Within a Pourbaix diagram (r²SCAN, with tabulated energies of ions and oxides), HgMo6Se2S6 (R-3) is found to have a fraction of non-O, non-H atoms dissolved or released as gas at pH 0 and 0 V of 17 %, a PBR based on oxygen-containing solid products (pH 0, 0 V) of 0.0 and a ΔG_pbx (pH 0, 0 V) of 0.28 eV/atom.
NiTeS (C2/m) was studied in a Pourbaix diagram (r²SCAN, with tabulated energies of ions and oxides), where its fraction of non-O, non-H atoms dissolved or released as gas at pH 0 and 0 V equals 67 %, its PBR based on oxygen-containing solid products (pH 0, 0 V) equals 0.0 and its ΔG_pbx (pH 0, 0 V) equals 0.25 eV/atom.
Within a Pourbaix diagram (r²SCAN+rVV10, with tabulated energies of ions and oxides), Mo₃TeSe₃ (R-3) is found to have a fraction of non-O, non-H atoms dissolved or released as gas at pH 0 and 0 V of 21 % and a PBR based on oxygen-containing solid products (pH 0, 0 V) of 0.0.
PbMo₆Se₈ Chevrel phase was studied in a Pourbaix diagram (r²SCAN, with tabulated energies of ions and oxides), where its fraction of non-O, non-H atoms dissolved or released as gas at pH 0 and 0 V equals 20 %, its PBR based on oxygen-containing solid products (pH 0, 0 V) equals 0.0 and its ΔG_pbx (pH 0, 0 V) equals 0.26 eV/atom.
PbMo6S8 (R-3) was studied in a Pourbaix diagram (r²SCAN, with tabulated energies of ions and oxides), where its fraction of non-O, non-H atoms dissolved or released as gas at pH 0 and 0 V equals 20 %, its PBR based on oxygen-containing solid products (pH 0, 0 V) equals 0.0 and its ΔG_pbx (pH 0, 0 V) equals 0.26 eV/atom.